First-principles data

rhombohedral NiPtF6 (R-3), under biaxial strain of -0.75% in the (10-10) plane | r²SCAN+rVV10 | volume per atom: 11.4 Å3/atom; vs experiment: unstrained NiPtF6 (R-3): volume = 12.00 Å³/atom (diffraction)
Au5Ag (P4/mmm) | DFT-PBEsol | density of states N(E) averaged over approximately EF ± 0.2 eV: 0.305 states/eV per atom | direction-averaged ωp: 8.600 eV | in-plane Drude plasma frequency: 8.853 eV | c-axis Drude plasma frequency: 8.070 eV | ρ × λ (directional average): 8.762 10⁻¹⁶ Ω m² | product of resistivity and electron mean free path in the ab plane: 8.216 10⁻¹⁶ Ω m²
rhombohedral B7As2Sb5 (R3m) | DFT-PBEsol (remark: without LO-TO splitting) | ω_max(Γ): 664 cm^-1
orthorhombic Ti4Co3Cu (Pmmm), +1.5% shear deformation between [100] and [010] | DFT (LDA) | density of states N(E) averaged over approximately EF ± 0.2 eV: 1.204 states/eV per atom | maximum local spin moment: 0.000 Bohr magnetons